Calculated properties

- elemental silver (Ag) (Fm-3m): GGA-PBEsol elastic stiffness constant C44 53.60 GPa, Hill-averaged Poisson ratio 0.365, polycrystalline P-wave velocity 3.920 km s⁻¹, polycrystalline transverse sound velocity 1.807 km s⁻¹, elastic-constant Debye temperature T_D 237.4 K; vs measured: C44 = 46.12 GPa (single crystal, 293 K, adiabatic), Poisson's ratio = 0.38 (bulk), longitudinal speed of sound = 3600 m/s (typical value), transverse speed of sound = 1.6 km/s (0.99 fine), Debye temperature = 225 K (compiled low-temperature limit)
- CuPt-ordered In2PAs: GFN1-xTB (tight binding) (remark: without LO-TO splitting) highest-frequency Γ mode without LO–TO splitting 326 cm⁻¹
- In5GaP6 (P3m1): GGA-PBEsol length of lattice vector a 4.106 Å, c 20.14 Å, density 4.685 g/cm3, mean nearest-neighbor separation 2.494 Å, shortest Ga nearest-neighbour distance 2.354 Å, longest center-to-vertex distance in the Ga coordination polyhedron 2.468 Å
- sodium telluride (Na2Te) (P63/mmc): GGA-PBE G_H 5.66 GPa, Young's modulus (Voigt–Reuss–Hill average) 15.55 GPa, elastic stiffness constant C11 35.14 GPa, elastic stiffness constant C12 30.96 GPa, elastic stiffness constant C13 10.70 GPa
- HfCoSi (F-43m): SevenNet-0 (machine-learned potential) G_H 56.69 GPa, Young's modulus (Voigt–Reuss–Hill average) 152.8 GPa, elastic stiffness constant C11 264.6 GPa, elastic stiffness constant C12 118.4 GPa, elastic stiffness constant C44 47.79 GPa, Hill-averaged Poisson ratio 0.348
- Cd3B2Sn3C2 (P-6m2), biaxial ε_∥ = -0.8%, (0001) plane: SevenNet-l3i5 (machine-learned potential) mean atomic volume 18.1 Å3/atom
- Y2CuO4 (I4/mmm): MACE-MPA-0 (machine-learned potential) mean atomic volume 12.7 Å3/atom
- CaGaGeH (P3m1): revPBE direction-averaged hole mass m_h (harmonic mean) 0.116 m_0
- rock salt lithium chloride (Fm-3m), biaxial ε_∥ = -1%, (110) plane: GGA-PBEsol ε(0) 10.8; vs measured: unstrained LiCl (NaCl structure, Fm-3m): static permittivity = 12.08 (350 K)
- Ge2Si (Imm2): GFN1-xTB (tight binding) (remark: without LO-TO splitting) highest-frequency Γ mode without LO–TO splitting 324 cm⁻¹
- Ba2Si3Ge (C2221): SevenNet-0 (machine-learned potential) highest Γ-point phonon frequency of the simulation cell 341.4 cm⁻¹, energy difference ΔE with respect to the Imm2 ordered configuration -10.14 meV per atom
- MgZnHf2O6 (R3): MACE-MPA-0 (machine-learned potential) mean atomic volume 11.9 Å3/atom